Computed values

| Crystal | Symmetry | System | Functional | Remark | ω_max(Γ) [cm^-1] | experiment |
|---|---|---|---|---|---|---|
| orthorhombic TaW2 | Fmmm | -0.75% equibiaxial strain in (001) | PBE | without LO-TO splitting | 188 | - |
| trigonal Sn2Si3C5 | P3m1 | - | PET-OMat-S (machine-learned potential) | without LO-TO splitting | 856 | - |
| rhombohedral PbSn | R-3m | +3% equibiaxial strain in (10-10) | PBE | without LO-TO splitting | 62 | - |
| tetragonal ZrNbN2 | P4/mmm | - | MACE-MPA-0 (machine-learned potential) | without LO-TO splitting | 425 | - |
| Al4P3As | P-4m2 | - | r²SCAN | without LO-TO splitting | 470 | - |
| rhombohedral SrMgSe2 | R-3m | - | PBE | without LO-TO splitting | 245 | - |
| trigonal Al6NP3Sb2 | P3m1 | - | PET-OMAD-S (machine-learned potential) | without LO-TO splitting | 693 | - |
| rock salt indium nitride | Fm-3m | - | GFN1-xTB (tight binding) | without LO-TO splitting | 257 | InN (F-43m): highest zone-centre phonon 457 cm⁻¹ (film, Raman scattering) |
| rhombohedral lithium bismuthate | R3c | - | MACE-MPA-0 (machine-learned potential) | without LO-TO splitting | 617 | - |
| tetragonal BaCu3Ga4 | P4/mmm | - | PET-OMat-S (machine-learned potential) | without LO-TO splitting | 189 | - |
| CdHgTe2 | P3m1 | - | Stillinger-Weber (force field) | without LO-TO splitting | 198 | - |
| trigonal germanium carbide | P3m1 | -3% equibiaxial strain in (0001) | MACE-MPA-0 (machine-learned potential) | without LO-TO splitting | 715 | - |
| α-Ti | P63/mmc | - | RPBE | without LO-TO splitting | 174 | - |
| cubic cesium iodide | Fm-3m | -1.5% equibiaxial strain in (001) | LAK | without LO-TO splitting | 78 | unstrained CsI (Pm-3m): highest zone-centre phonon 63.71 cm⁻¹ (measured phonon dispersion) |
| GaAlNAs | P3m1 | - | SevenNet-0 (machine-learned potential) | without LO-TO splitting | 600 | - |
| Li2V4O11 | C2/m | - | SevenNet-0+D3(BJ) (machine-learned potential) | without LO-TO splitting | 1023 | - |
| Ge2PBr | - | two-dimensional (2D) nanosheet, biaxial strain ε∥ = -2% | PBEsol | without LO-TO splitting | 376 | - |
| beta-gallium(II) sulfide | - | +4.5% equibiaxial strain in (0001) | PBE+D3(BJ) | without LO-TO splitting | 330 | unstrained GaS (layered hexagonal, P63/mmc): highest zone-centre phonon 359 cm⁻¹ (Raman spectroscopy) |
| wurtzite InAs | P63mc | - | LDA | without LO-TO splitting | 218 | InAs (P63mc): highest zone-centre phonon 217.2 cm⁻¹ (nanostructure, 78 K, Raman scattering) |
| hexagonal K3ClBr2 | P-6m2 | lattice parameters set to Tl3ClBr2 values | PET-OMat-S (machine-learned potential) | without LO-TO splitting | 159 | - |
| rhombohedral ScZnInO4 | R3m | under uniaxial strain of -0.8% in the [11-20] direction | SevenNet-l3i5+D3(BJ) (machine-learned potential) | without LO-TO splitting | 603 | - |
| orthorhombic TaZr3Si3Ge | Pmm2 | - | PET-MAD-S 1.6 (machine-learned potential) | without LO-TO splitting | 358 | - |
| rhombohedral Li2BiVO6 | R3 | - | PET-MAD-S 1.6+D3(BJ) (machine-learned potential) | without LO-TO splitting | 780 | - |
| MoSeTe | - | two-dimensional (2D) nanosheet, uniaxially strained by +3% along a shortest lattice vector | Stillinger-Weber (force field) | without LO-TO splitting | 379 | - |